First-principles data

Formula  Symmetry  Case  Method  Volume [Å³/atom]  experiment
Sb2S3  P21/c  -  rVV10  27  Sb2S3 (Pnma): volume 24.37 Å³/atom (diffraction)
Hg3La2Ba  P4/mmm, no. 123  -  PBEsol  30  -
rock-salt strontium oxide  -  -1.6% axial strain in the [111] direction  r2SCAN  17  unstrained SrO (Fm-3m): volume 17.01 Å³/atom (diffraction)
Ru3Rh2Al5  P2/m  -  r2SCAN  13  -
Zr2SSe2Te  Pm, no. 6  -  r2SCAN+D3(BJ)  27  -
SrBa2H3O3Br3  R3, no. 146  -1% axial strain in the [11-20] direction  optB88-vdW  22  -
chalcopyrite copper indium telluride  -  -1% axial strain in the [100] direction  PBEsol  29  unstrained CuInTe2 (I-42d): volume 29.33 Å³/atom (diffraction)
ScPdCdZn  F-43m  -  LAK  18  -